First-principles data

ordered Cd0.25Zn0.75S0.625Se0.375 [P3m1, #156], +1.5% biaxial strain parallel to (11-20), zero out-of-plane strain by GGA-PBEsol → computed band gap 0.6 eV
cubic LaOF [F-43m, #216] by r²SCAN+rVV10 → shear modulus (Hill average) 54.84 GPa, Young's modulus (Hill average) 144.6 GPa, energy relative to the R-3m structure 45.46 meV/atom, Poisson's ratio (Hill average) 0.318, longitudinal speed of sound in a polycrystal 5.774 km/s
SiBr4 [P21/c, #14] by r²SCAN+D3(BJ) → mean electron effective mass 0.73 m_e
Ca2SnO4 [Pbam, #55], uniaxial strain ∥ [001]: -1.5%, transverse dimensions constant by GGA-PBE → lowest optical phonon at the zone centre (negative if imaginary) 101.1 cm⁻¹
D022-TiGa3 [I4/mmm] by GGA-PBE → density of states within about 0.2 eV of the Fermi level 0.379 states/eV per atom
Si [Ia-3, #206] by Tersoff (force field) → volume 18 Å³/atom; vs observed: volume = 18.26 Å³/atom (diffraction)
Mo2Ga5 [P4/mbm, #127] by SevenNet-0 (machine-learned potential) → volume 17 Å³/atom
CaPd2P2 [I4/mmm, #139] by r²SCAN → formation energy -0.9 eV/atom
In2CS [P3m1] by PBEsol+D3(BJ) → computed band gap 0.0 eV
HfSiC2 [R3m, #160] by PET-MAD-S 1.6 (machine-learned potential) → formation energy -0.1 eV/atom
ZnSn2GeO4 [Cm, #8] by rev-vdW-DF2 → density 5.999 g/cm³, mean distance to the nearest neighbour 2.020 Å, lattice constant a 4.988 Å, lattice constant b 4.518 Å, lattice constant c 10.98 Å, β of the conventional cell 100.6 °
Pt4S5Se3 [Pm] by PBE+D3(BJ) → computed band gap 0.0 eV
AlC2N [Pmm2, #25] by PET-OMat-S (machine-learned potential) → lowest optical phonon at the zone centre (negative if imaginary) -560.6 cm⁻¹
Hf3VCN3 [Amm2, #38], FM state by r²SCAN → net magnetic moment 0.2 μB/atom
Hf2ZrC2N [P3m1, #156], +2.4% (0001) biaxial strain by SCAN → density of states within about 0.2 eV of the Fermi level 0.166 states/eV per atom
SnGe2SiO8 [P2/m], +1% biaxial strain in the (001) plane, other dimensions held by GGA-PBEsol → computed band gap 1.5 eV
CoNiO2 [R-3m, #166], under uniaxial strain of +0.75% in the [0001] direction by DFT-LDA → density of states within about 0.2 eV of the Fermi level 0.624 states/eV per atom, mean Fermi velocity 1.499 10⁵ m/s, spin polarisation near the Fermi level -89.84 %, largest spin moment on one atom 2.217 μB
AgS [C2/c, #15] by GGA-PBEsol → mean distance from the S site to its 3 nearest neighbours 2.447 Å
Co2FeIn [P4/mmm] by GGA-PBEsol (remark: doubtful) → density of states within about 0.2 eV of the Fermi level 0.356 states/eV per atom, spin polarisation near the Fermi level 20.00 %
ordered In0.5Al0.5As0.5P0.5 [Pmm2, #25] by GGA-PBEsol → hole mass (harmonic mean over directions) 0.176 m_e
V4Ni2B [Fd-3m] by GGA-PBE → lattice constant a 11.02 Å
VNbO4 [Cmmm], -3.6% uniaxial strain along [100], other dimensions held by GGA-PBEsol → net magnetic moment 0.3 μB/atom
Mg2H2GeO5 [Imm2, #44], +1.5% shear, axes [010] and [001] by GGA-PBEsol → mean electron effective mass 0.44 m_e
ordered Cd0.875Zn0.125Se [P3m1, #156] by r²SCAN → lattice constant a 4.294 Å, lattice constant c 28.20 Å, density 5.472 g/cm³, mean distance to the nearest neighbour 2.618 Å